DFT results

With HSE06 hybrid DFT, we obtain for a two-dimensional (2D) nanosheet of Al2Bi2As3Br3 a theoretical bandgap of 1.55 eV.
With optB88-vdW, we obtain for V2ScN2Br in P-6m2 (uniaxially strained by +4.5% along [1-100], zero transverse strain) a theoretical bandgap of 0.00 eV.
With DFT (PBE), we obtain for fluorite-type LuH2 in Fm-3m (biaxially strained by -0.5% in the (111) plane) a mean density of states in a window of roughly ±0.2 eV centred on EF of 0.190 states/eV per atom, an avg. Fermi velocity vF of 7.241 10⁵ m/s, a strain-induced change in total energy of 0.342 meV atom⁻¹ and a direction-averaged in-plane stress σip (positive for tension) of -1.129 GPa.
Calculations on In7P5As2 in R3m (uniaxially strained by +2.4% along [0001], zero transverse strain) with DFT (PBEsol) yield a strain-induced change in total energy of 5.301 meV atom⁻¹ and a σ (uniaxial, tension positive) of 2.704 GPa.
With DFT (PBEsol), we obtain for Cs2BiPb3 in R-3m (remark: doubtful) a mean density of states in a window of roughly ±0.2 eV centred on EF of 0.528 states/eV per atom.
With DFT (PBEsol), we obtain for ScCsBr2Cl in P4/mmm a mean atomic volume of 29.0 A^3/atom.
With WC, we obtain for Zn4CdSe5 in R3m (biaxially strained by -0.5% in the (0001) plane) a conduction-band effective mass of 0.09 m_0.
In the lab, unstrained CsO (Immm) shows a highest zone-centre phonon of 742.5 cm⁻¹ (powder, Raman). With DFT (PBEsol), we obtain for CsO in Immm ((100) in-plane biaxial strain of +2%, no out-of-plane cell relaxation) (remark: without LO-TO splitting) a top zone-centre optical mode of 828 1/cm.
With HSE06@PBE, we obtain for KSrZrNbO6 in P4/nmm (+2.25% biaxial strain in the (001) plane, other dimensions held) a theoretical Eg^dir of 2.958 eV.
With rigid-ion Morse (force field), we obtain for Zn2MgO3 in Cmc21 (biaxially strained by -1% in the (010) plane) a mean atomic volume of 11.7 A^3/atom.
Calculations on 2H-LiNbS2 in P63/mmc (-2.4% uniaxial strain along [11-20]) with DFT (PBEsol) yield a lowest zone-centre optic mode frequency (negative when imaginary) of 61.26 1/cm.
As measured, unstrained PtGe (Pnma) has a volume of 16.14 Å³/atom (diffraction). With DFT-LDA, we obtain for MnP-type PtGe in Pnma (+2.25% biaxial strain in the (001) plane) a mean atomic volume of 16.1 A^3/atom.
Calculations on Hg3S2Se in C2 (biaxially strained by +1% in the (001) plane) with PET-OMAD-S+D3(BJ) (machine-learned potential) yield a mean atomic volume of 22.5 A^3/atom.
Calculations on CuRuBC in Amm2 with r2SCAN meta-GGA (remark: doubtful: it includes the strain energy of another functional's geometry) yield a formation energy per atom of 0.43 eV/atom.
With DFT (PBEsol), we obtain for AlGa4PAs4 in Cm ((001) in-plane biaxial strain of +2.25%, no out-of-plane cell relaxation) an average nearest-neighbor distance ⟨dNN⟩ of 2.446 Å, a shortest Al–X distance (X in the first shell) of 2.478 Å and a longest Al bond length in the first coordination shell of 2.490 Å.
With PBEsol+D3(BJ), we obtain for Cs2In2Br3Cl3 in Fmm2 a theoretical Eg^dir of 1.495 eV.
Calculations on Zn7MgS6Se2 in P3m1 ((0001) in-plane biaxial strain of +3%, no out-of-plane cell relaxation) with HSE06 hybrid DFT yield a theoretical Eg^dir of 2.615 eV.
With DFT (PBEsol), we obtain for half-Heusler SnAuSc in F-43m (under uniaxial strain of +1.5% in the [001] direction) a strain-induced change in total energy of 1.450 meV atom⁻¹ and a σ (uniaxial, tension positive) of 1.387 GPa.
Calculations on HfTiNbN3 in P-3m1 with r2SCAN meta-GGA yield an a-axis lattice constant of 3.112 Å, a lattice constant c of 15.19 Å, a crystallographic density Dx of 9.416 g/cm³, an average nearest-neighbor distance ⟨dNN⟩ of 2.179 Å, a shortest N–X distance (X in the first shell) of 2.114 Å and a longest N bond length in the first coordination shell of 2.233 Å.
With mBJ, we obtain for Cd8Se3Te5 in Pm (uniaxially strained by -3.6% along [010], zero transverse strain) a theoretical bandgap of 1.33 eV.
Calculations on CoB in Pnma (P = 10 GPa) with r2SCAN meta-GGA (remark: doubtful) yield a mean density of states in a window of roughly ±0.2 eV centred on EF of 0.160 states/eV per atom.
With PET-OMAD-S (machine-learned potential), we obtain for Mo2Ba3O7 in I4/mmm (biaxially strained by -3% in the (110) plane) a strain-induced change in total energy of 20.82 meV atom⁻¹ and a direction-averaged in-plane stress σip (positive for tension) of -8.195 GPa.
Calculations on IrCo2RuSi8 in Pmmm with MACE-MPA-0 (machine-learned potential) yield an arithmetic mean of the Voigt and Reuss shear moduli of 33.57 GPa and a Hill-averaged Young's modulus of 94.43 GPa.
With DFT (PBEsol), we obtain for cubic perovskite PbKBr3 a bulk modulus of 22 GPa.